Simulation summary

At the GGA-PBEsol level, CsRbPdSi₂ (#156) shows a V/N of 42 Å³/atom.

At the r2SCAN+rVV10 level, Rh₅CoAl₆ (#65) shows a V/N of 13 Å³/atom.

At the GGA-PBEsol level, Sc₃Zr₃MnSb₂ (#189) (external pressure of 3 GPa) shows a V/N of 20 Å³/atom.

At the SOGGA level, CoPd₂PtTe₆ (#148) (external pressure of 1.5 GPa) shows a V/N of 22 Å³/atom.

According to GGA-PBEsol, CsPo (#55) has a V/N of 45 Å³/atom.

At the GGA-PBEsol level, EuCu2Ga2 (P4/nmm) shows a V/N of 17 Å³/atom.

At the SevenNet-0 (machine-learned potential) level, RuAg₃Cu₄ (#10) shows a V/N of 15 Å³/atom.

At the PET-MAD-S 1.6 (machine-learned potential) level, RbK₄CuSb₂ (#166) shows a V/N of 36 Å³/atom.

At the HISS level, Ca₂Rh (#225) shows a V/N of 28 Å³/atom.

Experiment gives unstrained Au5Sn (R32) a volume of 17.88 Å³/atom (diffraction). According to r²SCAN, Au5Sn (R32) (-1.5% biaxial strain in the (0001) plane) has a V/N of 18 Å³/atom.

At the MACE-MPA-0 (machine-learned potential) level, SiN (#58) shows a V/N of 12 Å³/atom.

At the r²SCAN level, YScAu₂Si₂ (#156) (external pressure of 8 GPa) shows a V/N of 18 Å³/atom.

At the GAM level, W₂Mo₂CrN₅ (#156) (ε_[0001] = -1.5%, uniaxial) shows a V/N of 10 Å³/atom.

At the HSE level, Cs2InCl5 (P4/mmm) (+0.5% uniaxial strain along [100]) shows a V/N of 37 Å³/atom.

According to r²SCAN, Hf₂CoNiSi₂Ge₂ (#6) (Pm ordering, 50% unlike pairs) has a V/N of 14 Å³/atom.

At the GGA-PBEsol level, Co₅Si (#65) (FM ordering) shows a V/N of 10 Å³/atom.

According to r²SCAN, BaTi₂AlO₆ (#8) (ε_[001] = -1%, uniaxial) has a V/N of 11 Å³/atom.

When Cl (Cmce) is measured, the volume is 28.35 Å³/atom (100 K, diffraction). According to HSE06+D3, Cl (#14) (remark: doubtful: it relaxed to a cell whose proportions differ from the given one's by over 8%) has a V/N of 33 Å³/atom.

At the HSE level, InCoGaF₆ (#5) shows a V/N of 17 Å³/atom.

According to GGA-PBEsol, NiAu₇ (#139) has a V/N of 16 Å³/atom.

According to GGA-PBEsol, RuIr₃ (#221) has a V/N of 14 Å³/atom.

At the rev-vdW-DF2 level, ScGeSbSe₄ (#160) ((0001) in-plane biaxial strain of -0.8%) shows a V/N of 25 Å³/atom.

According to MACE-MPA-0 (machine-learned potential), Mn2PtPdNi4 (Pmm2) has a V/N of 13 Å³/atom.

According to r²SCAN, PdCu2Te6 (P-31m) has a V/N of 24 Å³/atom.

According to GGA-PBEsol, Ta₄Cu (#87) has a V/N of 17 Å³/atom.

According to r²SCAN, ordered Cd₀.₅Zn₀.₅Te (#160) has a V/N of 32 Å³/atom.

According to r2SCAN+D3(BJ), C2H4N2S2 (P21/c) has a V/N of 12 Å³/atom.

At the r2SCAN+D3(BJ) level, C18H10S4 (P-1) (at 8 GPa) shows a V/N of 9 Å³/atom.

At the MACE-MPA-0 (machine-learned potential) level, Pd₆BiAs (#166) (ε_[0001] = +0.75%, uniaxial) shows a V/N of 17 Å³/atom.

When CaCrF6 (R-3) is measured, the volume is 14.54 Å³/atom (diffraction). At the HISS level, CaCrF₆ (#148) (remark: doubtful: it relaxed to a cell whose proportions differ from the given one's by over 8%) shows a V/N of 17 Å³/atom.

At the HSEsol level, CaIrPb₂ (#63) ((001) in-plane biaxial strain of +2%) shows a V/N of 24 Å³/atom.

Experimentally, unstrained Rh (Fm-3m) has a volume of 13.75 Å³/atom (diffraction). At the r2SCAN-L level, face-centered cubic Rh (ε_[110] = -1%, uniaxial) shows a V/N of 14 Å³/atom.